hexagonal Nb4InC2Te (P-6m2) by r²SCAN → resistivity ρ at 300 K 49.3 μΩ-cm
tetragonal AuRhIn2 (P4/mmm) by r²SCAN+rVV10+SOC → electronic density of states near the Fermi level (within about 0.2 eV) 0.391 states/eV per atom, Fermi-surface average of vF 7.676 10⁵ m/s
orthorhombic V5Ru (Cmmm), (100) in-plane biaxial strain of +0.75% by HSE06 → calculated band gap 0.00 eV
Mg2Zr2Ga (I4/mmm) by r²SCAN+rVV10+SOC → formation energy per atom -0.25 eV atom⁻¹
rhombohedral Rb3K2AgBi2 (R-3m) by revPBE0 → G_Hill 5.84 GPa, Young's modulus (Voigt–Reuss–Hill average) 15.10 GPa, elastic tensor component C11 24.41 GPa, elastic tensor component C12 9.11 GPa, elastic tensor component C13 3.28 GPa, elastic tensor component C33 29.27 GPa
monoclinic La3PSeS (C2) by r²SCAN+D4 → electronic density of states near the Fermi level (within about 0.4 eV) 0.453 states/eV per atom, formation energy referenced to the Immm phases of La3PSe2 and La3PS2 4.974 meV/atom
trigonal Cd2Al2Se5 (P-3m1) by r²SCAN+D3(BJ) → direction-averaged hole mass mh (harmonic mean) 0.735 m_0
tetragonal KSr2Nb3O10 (P4/mmm) by r²SCAN+D3(BJ)-ATM → volume per atom 14.5 Å3/atom
wurtzite gallium(III) antimonide by TPSSh → calculated band gap 0.66 eV [lab value: GaSb (P63mc): band gap = 0.84 eV (nanostructure, monochromated valence EELS onset)]
orthorhombic ZrPd3Au2 (Cmmm), (001) in-plane biaxial strain of +1% by MACE-MPA-0 (machine-learned potential) → volume per atom 17.1 Å3/atom
orthorhombic WV2Ru5 (Fmm2) by r²SCAN → electronic density of states near the Fermi level (within about 0.2 eV) 0.914 states/eV per atom
trigonal In4NAs3 (P3m1), at a pressure of 3 GPa by r²SCAN → volume change -4.117 %